First-principles data

crystal; space group; functional; volume [Å³ per atom]; measured
IrZnIn intermetallic; No. 62; r2SCAN; 17; -
Cd5TeSe4; No. 82; r2SCAN+rVV10; 30; -
Cu2ZnSnSe2S2; No. 42; r2SCAN+rVV10; 21; -
BiNbO4; Pnna; r2SCAN; 14; volume 13.83 Å³/atom (diffraction)
scandium zinc nitride (Sc3ZnN); No. 167; r2SCAN; 17; -
AgAsO3; No. 148; r2SCAN+rVV10; 12; AgAsO3 (Pca21): volume 13.57 Å³/atom (diffraction)
bismuth indium niobium oxide (Bi2InNbO7); No. 74; r2SCAN; 14; -
stannite Cu2MnGeTe4; -; r2SCAN+rVV10; 27; -
V64PtSi31C32; No. 187; r2SCAN; 11; -
YCd3 intermetallic; No. 63; PBEsol; 22; volume 23.13 Å³/atom (diffraction)
Sc9Al3N2; P-3m1; r2SCAN; 19; -
Ti15ReSi16; Cm; r2SCAN; 15; -
orthorhombic BaCu2Se2; -; HSE06+D3; 21; volume 21.75 Å³/atom (diffraction)
ScRuSn; P-62m; r2SCAN; 19; -
Sc4IrIn3; P4/mmm; r2SCAN+rVV10; 21; -
CuIn2AsTe2; No. 119; r2SCAN+rVV10; 29; -
RbBePO4; No. 33; HSE06; 13; -
silver magnesium tin telluride (Ag2MgSnTe4); No. 82; r2SCAN+rVV10; 33; -
CrAl6 intermetallic; No. 63; revTPSS; 16; -
magnesium cadmium tin oxide (Mg15CdSn16O48); No. 146; r2SCANh; 11; -
ScRh36Sn23; R3; r2SCAN; 18; -
Mg3Te2Se; No. 9; HSEsol; 30; -
C6N4; P21/c; r2SCAN+rVV10; 15; -
calcium ferrite-type CaAl2O4; No. 62; r2SCAN+rVV10; 9; CaAl2O4 (P21/c): volume 12.76 Å³/atom (diffraction)
La4Se2Br3; P-3m1; r2SCAN+rVV10; 30; -
urusovite CuAlO(AsO4); -; r2SCAN; 13; volume 12.97 Å³/atom (diffraction)
lanthanum yttrium arsenide (La2YAs2); No. 166; r2SCAN; 31; -
copper indium tin sulfide (CuInSnS4); No. 82; r2SCAN+rVV10; 23; -
tungsten aluminum boride (W2AlB2); No. 65; r2SCAN; 11; -
L12 YPd3; Pm-3m; PBEsol; 17; volume 16.89 Å³/atom (diffraction)
Dy2NiIr intermetallic; No. 11; r2SCAN; 20; -
lanthanum yttrium scandium oxide (LaY3Sc4O12); No. 6; r2SCAN; 13; -